{"compound": "HgI", "space_group": "Cmme", "method": "optB86b-vdW", "calculated E_gap [eV]": 0.0, "measured": "HgI (I4/mmm): band gap = 2.37 eV (at 300 K, by optical absorption, on a single crystal)"}
{"compound": "AlGa₃N₄", "space_group": "P3m1", "system": "ε_biax = -1.2% in the (0001) plane", "method": "DD-r2SCANH", "calculated E_gap [eV]": 4.2, "measured": "Al0.25Ga0.75N (alloy, amorphous): optical gap = 4.1 eV (film, from transmission cutoff near 300 nm, UV-visible transmission)"}
{"compound": "Zn₂MgSe₃", "space_group": "P6₃mc", "method": "BLYP+SOC", "calculated E_gap [eV]": 1.4}
{"compound": "Cs3F2Br", "space_group": "P-3m1", "method": "SOGGA11", "calculated E_gap [eV]": 5.8}
{"compound": "Mo₂W₂Te₃S₃Se₂", "space_group": "Pm", "method": "HSE06", "calculated E_gap [eV]": 1.2}
{"compound": "Pt5Cu", "space_group": "P4/mmm", "system": "on the lattice of Au5Cu", "method": "WC", "calculated E_gap [eV]": 0.0}
{"compound": "PbCs₂Se₂O₈", "space_group": "R-3m", "method": "HISS", "calculated E_gap [eV]": 6.0}
{"compound": "Na3PSe3S", "space_group": "R3m", "method": "PBEsol0", "calculated E_gap [eV]": 3.0}
{"compound": "CoRu₂W", "space_group": "P4/mmm", "method": "PBEsol", "calculated E_gap [eV]": 0.0}
{"compound": "Al₄GaAs₂P₃", "space_group": "I-4m2", "method": "PBE0", "calculated E_gap [eV]": 2.8}
{"compound": "w-BN", "system": "shear strain of +2.25% between the [11-20] and [1-100] directions", "method": "DD-r2SCANH", "calculated E_gap [eV]": 7.3, "measured": "unstrained BN (hexagonal, P63/mmc): band gap = 6.5 eV (approximate value)"}
{"compound": "InAl₄NAs₄", "space_group": "Imm2", "method": "r2SCAN+rVV10", "calculated E_gap [eV]": 0.6}
{"compound": "BiGaCd₂O₆", "space_group": "R3", "system": "constrained to the Cd₂AlBiO₆ lattice", "method": "MS1", "calculated E_gap [eV]": 0.7}
{"compound": "Hg₃CdRh₂", "space_group": "Cmmm", "system": "uniaxially strained by -3% along [010]", "method": "SOGGA11", "calculated E_gap [eV]": 0.0}
{"compound": "Ga₂InAs₃", "space_group": "Pmm2", "method": "HISS", "calculated E_gap [eV]": 1.2}
{"compound": "Au₂Rb₅CsBr₄", "space_group": "C2/m", "system": "biaxially strained by -1.5% in the (001) plane, cell otherwise fixed", "method": "HSE06", "calculated E_gap [eV]": 3.8}